With DFT-PBE, we obtain for Lu2V3Ge4 (space group P21/c) an enthalpy of formation of -0.58 eV per atom.
With DFT-PBEsol, we obtain for orthorhombic Co3GeSi2 (space group Cmmm) a d_max from Si to its first coordination shell of 2.836 Å.
Experimentally, unstrained GaInO3 (β-Ga2O3 type, C2/m) has a band gap of 3.3 eV (approximate). With DFT-PBEsol, we obtain for rhombohedral GaInO3 (space group R3c) (at the lattice parameters of InAlO3) a calculated Eg^dir of 2.317 eV.
As measured, unstrained WSi2 (I4/mmm) has a volume of 13.48 Å³/atom (diffraction). With PET-MAD-S 1.6 (machine-learned potential), we obtain for alpha-WSi2 (-3.6% [001] uniaxial strain) a mean atomic volume of 13.0 A^3/atom.
With DFT-PBEsol, we obtain for orthorhombic AlW2N3 (space group Immm) (at a pressure of 12 GPa) an a-axis length of 2.798 Å, a b-axis lattice constant of 4.115 Å, a c of 9.516 Å, a crystallographic density Dx of 13.24 g cm⁻³, an average nearest-neighbor distance of 2.007 Å and a minimum distance from W to its nearest neighbors of 2.099 Å.
Calculations on tetragonal ZnCdMg2Se4 (space group P4mm) with DFT-PBE yield a mean atomic volume of 21.3 A^3/atom.
With DFT (r2SCAN), we obtain for monoclinic GaAlSbAs (space group Cm) (remark: doubtful: the gap is so narrow that the bands may be inverted) a conduction-band effective mass of 0.07 m_0.
With DFT-PBE, we obtain for an atomically thin sheet of NbCrTe4 (under an in-plane biaxial strain of +1%) a density of electronic states g(E) within roughly 0.2 eV on either side of the Fermi level of 0.433 states/eV per atom, a DOS spin polarization near EF of -15.68 %, a maximum local spin moment of 2.706 μ_B, a total energy per atom referenced to zero strain of 1.210 meV/atom and a mean in-plane stress (σxx + σyy)/2 (negative in compression) of 0.553 N/m.